DFT results

When Ge1 Pb4 Sn3 (Amm2) is calculated with LDA (remark: without LO-TO splitting), the maximum zone-center phonon frequency (no LO-TO splitting) is 197 cm-1.

Experiment gives unstrained InS (Pnnm) a highest zone-centre phonon of 317.6 cm⁻¹ (single crystal, 300 K, Raman scattering). When InS (indium monosulfide) (Pnnm) (-4.5% biaxial strain in the (010) plane, other dimensions held) is calculated with PBEsol (remark: without LO-TO splitting), the maximum zone-center phonon frequency (no LO-TO splitting) is 319 cm-1.

When Al1 In3 N4 (Pm-3m) is calculated with PET-OMat-S (machine-learned potential) (remark: without LO-TO splitting), the maximum zone-center phonon frequency (no LO-TO splitting) is 520 cm-1.

When Ge1 Sb1 Zr1 (P4/nmm) (+1% uniaxial strain along [001]) is calculated with HSE06 (remark: without LO-TO splitting), the maximum zone-center phonon frequency (no LO-TO splitting) is 214 cm-1.

We ran HSE06 on Cr2Co (Fd-3m) (-1% biaxial strain in the (111) plane) (remark: without LO-TO splitting) and found that its maximum zone-center phonon frequency (no LO-TO splitting) is 320 cm-1.

We ran rev-vdW-DF2 on AlTe (aluminum monotelluride) (R3m) (at 4 GPa) (remark: without LO-TO splitting) and found that its maximum zone-center phonon frequency (no LO-TO splitting) is 457 cm-1.

We ran r2SCAN on Ba2PbF6 (Immm) (-0.8% biaxial strain in the (010) plane) (remark: without LO-TO splitting) and found that its maximum zone-center phonon frequency (no LO-TO splitting) is 313 cm-1.

When Au1 Ni1 Pd1 Sn1 (P3m1) is calculated with PBEsol (remark: without LO-TO splitting), the maximum zone-center phonon frequency (no LO-TO splitting) is 252 cm-1.

We ran PBEsol on Ag1 Se4 Sr2 Y1 (P2/m) (at 4 GPa) (remark: without LO-TO splitting) and found that its maximum zone-center phonon frequency (no LO-TO splitting) is 209 cm-1.

When Cs2 Ge1 P2 (Ibam) (-2.4% biaxial strain in the (100) plane) is calculated with HSE06 (remark: without LO-TO splitting), the maximum zone-center phonon frequency (no LO-TO splitting) is 376 cm-1.

When CrB-type HfAl is calculated with PET-OMAD-S (machine-learned potential) (remark: without LO-TO splitting), the maximum zone-center phonon frequency (no LO-TO splitting) is 390 cm-1.

When Cu1 H2 N1 (P-421m) is calculated with rVV10 (remark: without LO-TO splitting), the maximum zone-center phonon frequency (no LO-TO splitting) is 3292 cm-1.

We ran PBEsol+SOC on F6 I1 Na1 (R-3) (remark: without LO-TO splitting) and found that its maximum zone-center phonon frequency (no LO-TO splitting) is 572 cm-1.

When La1 Pt2 Sc1 Zn1 (I-4m2) (-1.5% biaxial strain in the (001) plane) is calculated with r2SCAN (remark: without LO-TO splitting), the maximum zone-center phonon frequency (no LO-TO splitting) is 244 cm-1.

Measurements on unstrained BN (hexagonal, AA' stacking, P63/mmc) find a highest zone-centre phonon of 1366 cm⁻¹ (Raman spectroscopy). When BN (boron nitride) (P-6m2) (-4.5% uniaxial strain along [1-100]) is calculated with r2SCAN+rVV10 (remark: without LO-TO splitting), the maximum zone-center phonon frequency (no LO-TO splitting) is 1501 cm-1.

When Mn6 N1 (P-31m) (+1.6% biaxial strain in the (0001) plane) is calculated with SevenNet-l3i5 (machine-learned potential) (remark: without LO-TO splitting), the maximum zone-center phonon frequency (no LO-TO splitting) is 727 cm-1.